Calculated properties

[PET-MAD-S 1.6+D3(BJ) (machine-learned potential)] Al₂GaInSe₃Te in Pm, #6: volume = 27.1 Å³ per atom
[MACE-MPA-0 (machine-learned potential)] Li2RuSnO6 in Pnn2: volume = 11.3 Å³ per atom
[r²SCAN] CdCl₆IrRb in C2, #5: volume = 29.8 Å³ per atom
[PET-OMAD-S (machine-learned potential)] B19 PdTi in Pmma, #51: volume = 15.0 Å³ per atom [measured: PdTi (Pm-3m): volume 16.08 Å³/atom (diffraction)]
[PET-OMat-S (machine-learned potential)] Ag₆Hf₃TiZr₂ in Cmm2, #35: volume = 19.5 Å³ per atom
[PBEsol] BaIn₃Mg in I4̄m2, #119: volume = 28.5 Å³ per atom
[r²SCAN] CoP₂W in P6₃/mmc, #194: volume = 13.1 Å³ per atom
[PET-OMAD-S (machine-learned potential)] Ca₂Pd₃Sc in P4/mmm, #123: volume = 19.7 Å³ per atom
[rMS-RPBEl] CFeGaLa₂ in P4/mmm, #123 (remark: doubtful): volume = 21.4 Å³ per atom
[r²SCAN] CoPt2Ni in R-3m: volume = 13.4 Å³ per atom
[r²SCAN] CoNi₄Rh₂Ru₅ in Cm, #8: volume = 12.5 Å³ per atom
[PET-OMat-S (machine-learned potential)] Mn₂S₄V in C2/m, #12: volume = 15.3 Å³ per atom
[r²SCAN+D3(BJ)] PtS₂Se₂Sn in Cm, #8: volume = 22.6 Å³ per atom
[PBEsol] Ru6CoRhAl8 in Cmmm: volume = 12.9 Å³ per atom
[PBEsol] Ag2InGaTe4 in I-42m: volume = 31.4 Å³ per atom
[r²SCAN] AsBaCu in P6̄m2, #187: volume = 25.0 Å³ per atom
[HSE06] Ag₂Sr₂Zn in C2/m, #12: volume = 28.2 Å³ per atom
[SevenNet-l3i5 (machine-learned potential)] ordered Hg₀.₄Zn₀.₆S in Cm, #8: volume = 22.8 Å³ per atom
[PBEsol] calcium aluminum silicon nitride (CaAlSiN₃) in P2₁, #4: volume = 11.7 Å³ per atom
[HSE06] BaCo₂Rh₂Sn₄Sr in Imma, #74: volume = 21.4 Å³ per atom
[rev-vdW-DF2] ScPS4 in P-1: volume = 21.6 Å³ per atom
[PBEsol] IrSiTe in P2₁/c, #14: volume = 19.1 Å³ per atom
[Stillinger-Weber (force field)] Cd₂SSeTe₆Zn₆ in Cm, #8: volume = 27.8 Å³ per atom
[MACE-MPA-0 (machine-learned potential)] Ga4B2P4SbAs in C222: volume = 18.8 Å³ per atom